DFT results

- goethite (HFeO2) (Pnma), +3% biaxial strain in the (010) plane: SevenNet-0 (machine-learned potential) volume 9.3 Å³/atom [experiment: unstrained HFeO2 (Pnma): volume = 8.55 Å³/atom (298 K, diffraction)]
- tetragonal Pb2SSe (P4/nmm), -2.4% uniaxial strain along [001]: CHGNet 0.3.0 (machine-learned potential) volume 28.8 Å³/atom
- Sr2ZrNbO6 (P4/mmm): LDA volume 13.3 Å³/atom
- YSc4InN6 (Cm), +1% biaxial strain in the (100) plane: r²SCAN volume 12.4 Å³/atom
- cubic VW (Pm-3m): MACE-MPA-0 (machine-learned potential) volume 14.7 Å³/atom
- orthorhombic Zr2Sn3O10 (Cmmm): MACE-MPA-0 (machine-learned potential) volume 12.9 Å³/atom
- pyrite-type OsTe2: PET-MAD-S 1.6 (machine-learned potential) volume 22.4 Å³/atom [experiment: volume = 21.81 Å³/atom (diffraction)]
- monoclinic InGaBN3 (Cm): MACE-MPA-0 (machine-learned potential) volume 10.6 Å³/atom
- K2Ag2SeTe (P4mm), +2% biaxial strain in the (001) plane: PBE volume 30.0 Å³/atom
- orthorhombic InGa2As3 (Imm2): PBEsol volume 24.4 Å³/atom
- PtPd2NiSi4 (Pm), +2% biaxial strain in the (010) plane: SevenNet-0 (machine-learned potential) volume 14.5 Å³/atom
- orthorhombic TaNb3N4 (Pmm2): PBE volume 10.9 Å³/atom
- NbI4 (P4/mcc): PBE volume 53.4 Å³/atom
- cubic ZnSO4 (F-43m), at 1.5 GPa: vdW-DF-cx volume 19.6 Å³/atom [experiment: ZnSO4 (Pnma) at ambient pressure: volume = 11.55 Å³/atom (diffraction)]
- Cu3Au-type PdCu3, -3% biaxial strain in the (001) plane: MEAM (force field) volume 11.8 Å³/atom [experiment: unstrained PdCu3 (Pm-3m): volume = 12.56 Å³/atom (diffraction)]
- tetragonal TaTiN2 (P4/mmm), +1.6% biaxial strain in the (001) plane: revPBE volume 10.6 Å³/atom
- rhombohedral GeSe: MACE-MPA-0 (machine-learned potential) volume 23.5 Å³/atom [experiment: GeSe (Pnma): volume = 22.57 Å³/atom (diffraction)]
- trigonal Ge3Si3C2 (P3m1): PBEsol volume 15.1 Å³/atom
- rhombohedral InAlO3 (R-3c): LDA volume 9.7 Å³/atom
- rhombohedral LaCo3B4O12 (R32), +2% biaxial strain in the (0001) plane: SevenNet-l3i5 (machine-learned potential) volume 10.5 Å³/atom
- rock salt SrS (Fm-3m): PBEsol volume 26.7 Å³/atom [experiment: volume = 27.14 Å³/atom (diffraction)]
- tetragonal Zr2As3Se (P4mm): PBE volume 19.7 Å³/atom
- tetragonal BaHfZn2 (P4/mmm), +2% uniaxial strain along [110]: PBE volume 24.8 Å³/atom
- hexagonal CaBe3O4 (P-62c): PBE volume 10.0 Å³/atom